monoclinic ordered Mg$_{0.375}$Cd$_{0.625}$Te (Pm, #6) was studied in GGA-PBE, where its D$_{calc}$ equals 4.833 g/cm^3, its mean nearest-neighbor separation equals 2.836 angstrom, its a-axis lattice constant equals 9.299 angstrom, its lattice parameter b equals 4.657 angstrom, its lattice constant c equals 13.93 angstrom and its lattice angle β of the conventional cell equals 109.4 deg.
Within GW (G0W0 from PBE), antifluorite Na2Se (Fm-3m) (-2% uniaxial strain along [001]) is found to have a computed bandgap of 3.47 eV.
orthorhombic ordered W$_{0.25}$Mo$_{0.75}$S$_2$ (Pmm2, #25) was studied in PBE+D3(BJ), where its reciprocal of the direction-averaged inverse hole effective mass equals 0.701 m0.
tetragonal In (I4/mmm, #139) was studied in GGA-PBE, where its D$_{calc}$ equals 6.960 g/cm^3 and its mean nearest-neighbor separation equals 3.348 angstrom. In experiments on it, the density is 7.31 g/cm³ (A6, 298 K).
CsSnIBr$_2$ perovskite (P4/mmm, #123) was studied in B3LYP, where its computed E$_g$ (direct) equals 1.507 eV. In experiments on CsSnIBr2 (alloy, Pm-3m), the band gap is 1.62 eV (diffuse reflectance).
Within PBE0@PBE, tetragonal CdSnO$_2$ (P4mm, #99) (at 1 gigapascals) is found to have a computed bandgap of 1.58 eV.
In2B2N3P (Pmm2) was studied in r²SCAN, where its computed bandgap equals 0.00 eV.
Within GGA-PBEsol, a 2D slab of As$_3$In$_2$GaSe$_6$Te$_3$ (remark: doubtful) is found to have an ionization energy of 4.80 eV.
beta-Sn$_3$N$_4$ was studied in GGA-PBE, where its bulk elastic modulus equals 107 GPa. Experiment gives Sn3N4 (γ, spinel, Fd-3m) a bulk modulus of 149 GPa (equation of state).
Within AM05, NbP (P-6m2) is found to have a density of states within about 0.2 eV of the Fermi energy of 0.259 states/eV per atom, an arithmetic mean of the Voigt and Reuss shear moduli of 120.7 GPa, a Hill-averaged Young's modulus of 301.9 GPa, an elastic modulus C$_{11}$ of 281.2 GPa, an elastic modulus C$_{12}$ of 123.8 GPa and an elastic modulus C$_{13}$ of 160.5 GPa.
BaPbTi2O6 (Pmm2) (+3% biaxial strain in the (100) plane, other dimensions held) was studied in AM05 (remark: doubtful: it relaxed to a cell whose proportions differ from the given one's by over 8%), where its reciprocal of the direction-averaged inverse hole effective mass equals 1.181 m0, its energy relative to the unstrained structure equals 13.31 meV atom⁻¹ and its average of the two in-plane principal stresses (tension taken as positive) equals 5.321 GPa.
Within WC, Co5Cu (P-62m) is found to have a density of states within about 0.2 eV of the Fermi energy of 0.732 states/eV per atom, a spin polarization P close to the Fermi level of -57.75 % and a maximum atom-resolved spin moment of 1.641 μB.
Within GGA-PBEsol, tetragonal Ca$_2$ZnN$_2$ (I4/mmm, #139) is found to have a bulk elastic modulus of 88 GPa.
Within AM05, hexagonal Cu$_5$Co$_3$ (P$\bar{6}$m2, #187) is found to have a magnetic moment of 0.61 μB per atom.
B1 ZnO was studied in HSE06@PBE, where its computed bandgap equals 2.59 eV. As measured, ZnO (hexagonal) has a band gap of 3.3 eV (4 K, direct).
Within GGA-PBE, cubic LuScAuGa (F$\bar{4}$3m, #216) is found to have a formation energy per atom of -0.70 eV atom⁻¹.